First-principles data

According to PET-OMAD-S (machine-learned potential), CsInO₂ [R3̄m] has a lowest ω_opt(Γ) (< 0 if imaginary) of 57.13 cm⁻¹, an isotropic average of the lattice thermal conductivity tensor at room temperature of 5.748 W m⁻¹ K⁻¹, a κ_lat ⊥ c at room temperature of 6.598 W m⁻¹ K⁻¹, a κ_L,c(300 K) of 4.046 W m⁻¹ K⁻¹ and an isotropic average of the lattice thermal conductivity tensor at room temperature in the absence of isotopic disorder of 5.750 W m⁻¹ K⁻¹.

According to r²SCAN, AsCa₂CdSb [Cmc2₁] (with the lattice vectors of Ca₂MgAsSb) has a lowest ω_opt(Γ) (< 0 if imaginary) of 54.76 cm⁻¹.

At the PET-OMAD-S (machine-learned potential) level, TaMoRu3Rh3 [P-6m2] shows a lowest ω_opt(Γ) (< 0 if imaginary) of 107.6 cm⁻¹.

At the PBEsol level, stannite Cu2ZnGeS4 [I-42m] shows a lowest ω_opt(Γ) (< 0 if imaginary) of 80.13 cm⁻¹.

At the r²SCAN level, B2Al4N5As [P3m1] shows a lowest ω_opt(Γ) (< 0 if imaginary) of 48.52 cm⁻¹.

According to PBEsol, Hg₂MgSe₂Te [Cm] has a lowest ω_opt(Γ) (< 0 if imaginary) of 24.06 cm⁻¹, an isotropic average of the lattice thermal conductivity tensor at room temperature of 1.055 W m⁻¹ K⁻¹ and an isotropic average of the lattice thermal conductivity tensor at room temperature in the absence of isotopic disorder of 1.059 W m⁻¹ K⁻¹.

According to r²SCAN, CuIrSc₂ [Fm3̄m] (+0.8% (110) biaxial strain) has a lowest ω_opt(Γ) (< 0 if imaginary) of 98.57 cm⁻¹.

According to r²SCAN, Ge₃SiTa₄Ti₄ [Amm2] (with the lattice vectors of Zr₄Ta₄SiGe₃) has a lowest ω_opt(Γ) (< 0 if imaginary) of -45.88 cm⁻¹.

According to PBEsol, GeRhZr₂ [P2₁/m] has a lowest ω_opt(Γ) (< 0 if imaginary) of 87.89 cm⁻¹.

At the r²SCAN+D3(BJ) level, K₃NaO₁₀Te₄ [Pm] shows a lowest ω_opt(Γ) (< 0 if imaginary) of -109.8 cm⁻¹, an ε_∞ (isotropic average) of 3.018 and a long-wavelength index of refraction (isotropic average) of 1.737.

According to SevenNet-0 (machine-learned potential), LaAs2O4I [P4/mmm] has a lowest ω_opt(Γ) (< 0 if imaginary) of -293.4 cm⁻¹.

According to r²SCAN, AlGaInP₄Y [Pm] has a lowest ω_opt(Γ) (< 0 if imaginary) of 44.49 cm⁻¹, an ε_∞ (isotropic average) of 8.821 and a long-wavelength index of refraction (isotropic average) of 2.970.

According to PBEsol, Ge₄MoSi₄Ti₂W [C222] has a lowest ω_opt(Γ) (< 0 if imaginary) of 113.7 cm⁻¹.

At the rVV10 level, NPSc₂ [P4/mmm] (external pressure of 3 GPa) shows a lowest ω_opt(Γ) (< 0 if imaginary) of -167.2 cm⁻¹.

At the vdW-DF-cx level, 3R-TaSe2 [R3m] shows a lowest ω_opt(Γ) (< 0 if imaginary) of 139.2 cm⁻¹.

According to LDA, CsNaCdS2 [I-4m2] has a lowest ω_opt(Γ) (< 0 if imaginary) of 52.88 cm⁻¹.

According to r²SCAN, Cu₂O₂ScSe₂Y [P4mm] has a lowest ω_opt(Γ) (< 0 if imaginary) of 45.34 cm⁻¹, an ε_∞ (isotropic average) of 7.833 and a long-wavelength index of refraction (isotropic average) of 2.799.

At the r²SCAN level, Na3MoO3F3 [R3] (-4.5% biaxial strain in the (0001) plane, other dimensions held) shows a lowest ω_opt(Γ) (< 0 if imaginary) of 142.6 cm⁻¹, an ε_∞ (isotropic average) of 2.539, a long-wavelength index of refraction (isotropic average) of 1.593 and a signed birefringence (n_ε − n_ω) of -0.097.

According to HSE06, CuSb₃Ta₂ [P4̄m2] has a lowest ω_opt(Γ) (< 0 if imaginary) of 86.05 cm⁻¹.

At the PBEsol level, zinc-blende SeZn (uniaxial [110] strain of +1%) shows a lowest ω_opt(Γ) (< 0 if imaginary) of 207.1 cm⁻¹, an isotropic average of the lattice thermal conductivity tensor at room temperature of 19.06 W m⁻¹ K⁻¹ and an isotropic average of the lattice thermal conductivity tensor at room temperature in the absence of isotopic disorder of 20.06 W m⁻¹ K⁻¹. Experiment gives unstrained SeZn (F-43m) a thermal conductivity of 0.19 W/(cm K) (300 K, lattice part).

According to PBEsol, Ge₂HfN₈Si₃ [R3̄m] has a lowest ω_opt(Γ) (< 0 if imaginary) of 98.81 cm⁻¹.

At the MACE-MPA-0 (machine-learned potential) level, Cd₄S₄TeZn [I4̄] shows a lowest ω_opt(Γ) (< 0 if imaginary) of 49.18 cm⁻¹.

According to CHGNet 0.3.0 (machine-learned potential), GeS2 [P3121] (+0.75% biaxial strain in the (0001) plane) has a lowest ω_opt(Γ) (< 0 if imaginary) of 54.68 cm⁻¹.

According to PBEsol, Si-III (+1.5% (110) biaxial strain) (remark: metallic, and in good metals electrons carry most of the heat; the lattice part leaves out scattering by electrons, so may be too high) has a lowest ω_opt(Γ) (< 0 if imaginary) of 151.4 cm⁻¹, an isotropic average of the lattice thermal conductivity tensor at room temperature of 17.05 W m⁻¹ K⁻¹ and an isotropic average of the lattice thermal conductivity tensor at room temperature in the absence of isotopic disorder of 17.38 W m⁻¹ K⁻¹. Experiment gives unstrained Si (Ia-3) a thermal conductivity of 20 W/(m K) (polycrystal, 300 K, measured total).

At the HSEsol level, wurtzite BeS [P6₃mc] shows a lowest ω_opt(Γ) (< 0 if imaginary) of 163.5 cm⁻¹.

According to HSE06, Al₄InPSb₄ [Cm] has a lowest ω_opt(Γ) (< 0 if imaginary) of 47.05 cm⁻¹.

According to PBEsol, BiO₁₂Y₆ [R3̄] (-4.5% (112̄0) biaxial strain) has a lowest ω_opt(Γ) (< 0 if imaginary) of 110.7 cm⁻¹.

At the MACE-MPA-0 (machine-learned potential) level, F₆FeV [R3̄] (+2% (0001) biaxial strain) (remark: doubtful: the cell's symmetry or starting geometry may have kept it from a lower structure) shows a lowest ω_opt(Γ) (< 0 if imaginary) of -34.44 cm⁻¹.

According to PET-MAD-S 1.6 (machine-learned potential), CdCu₂PbS₂Se₂ [Fmm2] has a lowest ω_opt(Γ) (< 0 if imaginary) of 58.12 cm⁻¹, an isotropic average of the lattice thermal conductivity tensor at room temperature of 3.888 W m⁻¹ K⁻¹ and an isotropic average of the lattice thermal conductivity tensor at room temperature in the absence of isotopic disorder of 3.926 W m⁻¹ K⁻¹.

According to HSE06, CaF₂Sr [R3̄m] has a lowest ω_opt(Γ) (< 0 if imaginary) of 90.75 cm⁻¹.

According to HSE06, I₆In₂LuRb [R3] has a lowest ω_opt(Γ) (< 0 if imaginary) of 24.90 cm⁻¹.

According to SevenNet-l3i5 (machine-learned potential), AgCs₂F₆Pb [Fm3̄m] has a lowest ω_opt(Γ) (< 0 if imaginary) of 56.55 cm⁻¹.